DFT results

Task: estimate the r2SCAN meta-GGA result for CdSnS2 (C2/m) (ε_biax = +1.2% in the (001) plane).
Answer: lattice constant a 13.34 Å, lattice constant b 4.040 Å, lattice constant c 6.849 Å, density 5.390 g/cm³, mean distance to the nearest neighbour 2.768 Å and shortest distance from Sn to its first shell of neighbours 2.800 Å

Q: What does r2SCAN meta-GGA give for K5AgO2Po (P4/mmm)?
A: The lattice constant a is 5.409 Å, the lattice constant c is 9.385 Å, the density is 3.292 g/cm³ and the mean distance to the nearest neighbour is 2.580 Å.

Q: What does r2SCAN meta-GGA give for CaMgCu (I4mm)?
A: The lattice constant a is 3.414 Å, the lattice constant c is 11.45 Å, the density is 3.183 g/cm³ and the mean distance to the nearest neighbour is 2.847 Å.

Q: What does DFT (PBEsol) give for BiInF6 (R-3) (remark: doubtful)?
A: The lattice constant a is 5.826 Å and the lattice constant c is 15.05 Å.

Q: What does r2SCAN meta-GGA give for V2B3 (Cmcm)?
A: The lattice constant a is 3.022 Å, the lattice constant b is 18.34 Å, the lattice constant c is 2.970 Å, the density is 5.421 g/cm³, the mean distance to the nearest neighbour is 1.938 Å and the shortest distance from B to its first shell of neighbours is 1.719 Å.
As measured, it has a = 3.06, b = 18.429, c = 2.984 Å (diffraction, on the paper's own axes).

Task: estimate the DFT (PBEsol) result for MgSc2Ni (P4/mmm).
Answer: lattice constant a 3.195 Å, lattice constant c 7.457 Å, density 3.772 g/cm³ and mean distance to the nearest neighbour 2.822 Å

Q: What does r2SCAN+D3(BJ) give for InAl2Te3 (C2/m)?
A: The lattice constant a is 18.44 Å, the lattice constant b is 4.141 Å, the lattice constant c is 10.81 Å, the density is 4.622 g/cm³, the mean distance to the nearest neighbour is 2.631 Å and the β of the conventional cell is 106.2 °.

Q: What does r2SCAN meta-GGA give for TiVSi (P4/nmm)?
A: The lattice constant a is 3.524 Å, the lattice constant c is 6.941 Å, the density is 4.890 g/cm³, the mean distance to the nearest neighbour is 2.537 Å, the shortest distance from V to its first shell of neighbours is 2.492 Å and the longest distance from V to its first shell of neighbours is 2.532 Å.